1. Na2InGaS4 (I-4, No. 82): SCAN0 calculated band gap Eg 4.31 eV
2. Ti4MoAl3 (I4/mmm, No. 139): SCAN calculated band gap Eg 0.00 eV
3. RbNaAl2Si2 (P4mm, No. 99): HSE calculated band gap Eg 0.00 eV
4. BaGa2Si2 (P-3m1, No. 164), same cell size and shape as BaAl2Si2: HISS+SOC calculated band gap Eg 0.00 eV
5. SiGe (R3): LDA calculated band gap Eg 0.00 eV; vs experiment: Si0.5Ge0.5 (alloy, amorphous): optical gap = 1.43 eV (film, hydrogenated a-Si,Ge:H, about 50 at.% Ge, magnetron sputtered, Tauc plot)
6. ScInN2 (R-3m, No. 166), (0001) in-plane biaxial strain of -0.75%: GGA-PBEsol calculated band gap Eg 0.93 eV
7. RhPt2Zn (Cmmm), -3% biaxial strain in the (001) plane: OFR2 calculated band gap Eg 0.00 eV
8. SnPt3S6Se2 (P3m1): optPBE-vdW calculated band gap Eg 0.38 eV
9. Ni2CuAl (I4/mmm, No. 139), under biaxial strain of +1% in the (001) plane, other dimensions fixed: mBEEF calculated band gap Eg 0.00 eV
10. Li2NbSbO6 (R-3, No. 148): HSE calculated band gap Eg 4.53 eV
11. TlInS (Cmcm): HISS calculated band gap Eg 0.00 eV
12. Ir2RhNi (I-4m2, No. 119): HSE calculated band gap Eg 0.00 eV
13. CuSiO3 (Pmma), +1.5% uniaxial strain along [010]: r2SCAN+rVV10 (remark: not the ground state) calculated band gap Eg 1.33 eV; vs experiment: unstrained CuSiO3 (dehydrated dioptase, R-3): band gap = 3.52 eV (powder, 300 K, UV-VIS reflectance)
14. Mg2SiO4 (Cmc21, No. 36), (001) in-plane biaxial strain of +1.2%: MS0 calculated band gap Eg 5.46 eV; vs experiment: unstrained Mg2SiO4 (forsterite, Pnma): optical gap = 7.5 eV (single crystal, onset of absorption, possibly excitonic, band gap may be higher, optical transmission)
15. In2Al2NSb3 (Amm2, No. 38): HSE calculated band gap Eg 0.28 eV
16. spinel ZnGa2O4 (Fd-3m, No. 227), pressure: 6 GPa: revPBE0 calculated band gap Eg 5.35 eV
17. AuNiIn (F-43m, No. 216), same cell size and shape as AuAgIn: BEEF-vdW calculated band gap Eg 0.00 eV
18. Cs3AsO4 (P63), on the lattice of Tl3AsO4: HSE calculated band gap Eg 4.06 eV
19. MgGeN2 (I-42d, No. 122): revTPSS calculated band gap Eg 2.64 eV; vs experiment: MgGeN2 (Pna21): band gap = 4.28 eV (film, optical transmittance)
20. MgSnPbTe3 (Imm2, No. 44): HSE calculated band gap Eg 0.41 eV
21. BiSeCl (P3m1, No. 156): HSE06+D3 calculated band gap Eg 2.01 eV
22. Ga6N2P3As (P3m1), +3% biaxial strain in the (0001) plane, other dimensions held: HSE calculated band gap Eg 0.00 eV
23. ScZn2SbO6 (R3, No. 146): HSE calculated band gap Eg 4.49 eV
24. rhombohedral MoS2, (0001) in-plane biaxial strain of -0.8%: B1WC calculated band gap Eg 1.67 eV